## Cr2CoIr9 (P4/mmm)
r²SCAN + SOC results
local orbital moment on Co for spin quantisation along the c axis: 0.085 μ_B
m_orb(Co) for M ∥ [110]: 0.093 μ_B

## BaCu2GeS4 (P3121, trigonal), single point on the r2SCAN geometry
G0W0@r²SCAN, plus r²SCAN's shift by spin-orbit coupling results
calculated lowest direct bandgap: 2.39 eV
measured: band gap 2.47 eV (powder)

## Nb2Co2Pd (P4/mbm, tetragonal)
DFT-r2SCAN results
remark: The state that began with all its spins parallel has moments of quite other sizes, and lies 15 meV per spin above this order in r2SCAN, which is far less than in the model. So its spins don't follow the model, and none of these values can be relied on
asymptotic Curie temperature: 4.8 K
spin-wave bandwidth: 259 meV
maximum magnon velocity: 73 km s⁻¹

## FeRh4IrPt2 (P2/m, monoclinic)
DFT-r2SCAN results
η of the EFG at Fe: 0.32
Ir-site Vzz: 7.50 ×10²¹ V/m²
η of the EFG at Ir: 0.11
absolute value of the nuclear quadrupole coupling constant of iridium: 148 MHz
highest nuclear quadrupole resonance frequency of iridium: 74.2 MHz

## BaMnMoO6 (P312, trigonal)
r²SCAN + SOC results
local orbital moment on Mn for spin quantisation along the c axis: -0.014 μ_B
m_orb(Mn) for M ∥ [1 −1 0]: -0.016 μ_B

## Sr3Ge2N2 (P21/m, monoclinic), electron carriers
HSE06 + SOC results
maximum power factor per unit relaxation time (PF/τ) at 300 K: 0.11 ×10¹⁰ W/(m K² s)
maximum power factor per unit relaxation time (PF/τ) at 600 K: 0.42 ×10¹⁰ W/(m K² s)

## SmRh(110) on SrO(100)
r²SCAN+rVV10 results
interfacial dipole energy: 2.19 eV

## HgAlICl4 (C2/m, monoclinic)
r²SCAN+rVV10 results
Hg-site Vzz: -25.8 ×10²¹ V/m²
η of the EFG at Hg: 0.58
absolute value of the nuclear quadrupole coupling constant of mercury: 241 MHz
highest nuclear quadrupole resonance frequency of mercury: 127 MHz